Computed values

LuLaO2 in R-3m; GGA-PBEsol; density of states within about 0.2 eV of the Fermi energy: 0.259 states/eV per atom; shear modulus (VRH average): 98.30 GPa; Young's modulus E in the Hill approximation: 238.4 GPa; C11: 278.4 GPa; C12: 67.51 GPa; C13: 84.42 GPa
NiFe in Cmmm; r²SCAN; density of states within about 0.2 eV of the Fermi energy: 0.566 states/eV per atom; spin polarization near EF: -53.37 %; maximum local spin moment: 3.039 μB; vs experiment: NiFe (alloy, Fm-3m): ordered moment 2.6 μB (for Fe, neutron diffuse scattering)
ZrNbRu2 in Fm-3m; PBEsol+SOC; density of states within about 0.2 eV of the Fermi energy: 0.957 states/eV per atom; average Fermi velocity: 3.458 10⁵ m/s
ZrAgPdAu in Pmmm; r²SCAN; density of states within about 0.2 eV of the Fermi energy: 0.651 states/eV per atom; average Fermi velocity: 4.647 10⁵ m/s
BaCd2AgSi in I4mm; LDA (VWN); density of states within about 0.2 eV of the Fermi energy: 0.377 states/eV per atom
MnCuGa in P63/mmc, +2.4% biaxial strain in the (11-20) plane; HSEsol; density of states within about 0.2 eV of the Fermi energy: 0.310 states/eV per atom; spin polarization near EF: -29.46 %; maximum local spin moment: 4.216 μB
ScCuIn in F-43m, lattice parameters set to ScZnIn values; WC; density of states within about 0.2 eV of the Fermi energy: 1.183 states/eV per atom; average Fermi velocity: 2.699 10⁵ m/s
FeN2 in Pnnm, lattice parameters set to RuN2 values; r²SCAN; density of states within about 0.2 eV of the Fermi energy: 0.523 states/eV per atom; spin polarization near EF: -47.63 %; maximum local spin moment: 2.783 μB
RuRh3Pt4 in P4/mmm; WC; density of states within about 0.2 eV of the Fermi energy: 1.289 states/eV per atom
TaMoPd2 in Cmmm; r²SCAN+SOC; density of states within about 0.2 eV of the Fermi energy: 0.653 states/eV per atom; average Fermi velocity: 4.222 10⁵ m/s
L21 Rh2CuSn; WC; density of states within about 0.2 eV of the Fermi energy: 0.408 states/eV per atom; average Fermi velocity: 5.057 10⁵ m/s
Mo5As2P3 in P-6m2, on the lattice of Ta5As2P3; GGA-PBEsol; density of states within about 0.2 eV of the Fermi energy: 0.507 states/eV per atom
In2GaAs2Sb in P3m1; r²SCAN; density of states within about 0.2 eV of the Fermi energy: 0.047 states/eV per atom
CuNb2Sb3 in P-4m2; GGA-PBEsol; density of states within about 0.2 eV of the Fermi energy: 0.576 states/eV per atom
Mo2NiAl3 in R-3m; r²SCAN+rVV10; density of states within about 0.2 eV of the Fermi energy: 0.466 states/eV per atom
RuPd in P4/nmm; MGGAC; density of states within about 0.2 eV of the Fermi energy: 1.018 states/eV per atom; average Fermi velocity: 4.716 10⁵ m/s
Sc4S in R-3m, at a pressure of 1 GPa; DFT-LDA; density of states within about 0.2 eV of the Fermi energy: 1.297 states/eV per atom
LaCu in P63/mmc, lattice parameters set to LaIr values; r²SCAN; density of states within about 0.2 eV of the Fermi energy: 1.264 states/eV per atom; Drude plasma energy ħω_p averaged over directions: 4.291 eV; bare in-plane plasma frequency ωp,ab: 4.479 eV; unscreened plasma frequency along c: 3.888 eV; product of resistivity and electron mean free path, averaged over directions: 11.35 10⁻¹⁶ Ω m²; bulk resistivity × MFP, basal plane: 10.26 10⁻¹⁶ Ω m²
Sc2MoZn in P4/mmm; GGA-PBEsol; density of states within about 0.2 eV of the Fermi energy: 1.156 states/eV per atom; average Fermi velocity: 3.624 10⁵ m/s
Co2TiAl in P4/mmm; GGA-PBEsol; density of states within about 0.2 eV of the Fermi energy: 0.638 states/eV per atom; average Fermi velocity: 2.971 10⁵ m/s; spin polarization near EF: 22.42 %; maximum local spin moment: 0.407 μB; vs experiment: Co2TiAl (Fm-3m): ordered moment 0.35 μB (for Co)
Au3Si in Pm-3m; GGA-PBEsol; density of states within about 0.2 eV of the Fermi energy: 0.364 states/eV per atom; average Fermi velocity: 7.906 10⁵ m/s; Drude plasma energy ħω_p averaged over directions: 6.407 eV; product of resistivity and electron mean free path, averaged over directions: 10.55 10⁻¹⁶ Ω m²
HfPd3 in Pm-3m; SCAN; density of states within about 0.2 eV of the Fermi energy: 0.156 states/eV per atom; average Fermi velocity: 4.011 10⁵ m/s
TiVAl6 in P4/mmm; GGA-PBEsol; density of states within about 0.2 eV of the Fermi energy: 0.350 states/eV per atom
NbAsP in P4/nmm; OFR2; density of states within about 0.2 eV of the Fermi energy: 0.405 states/eV per atom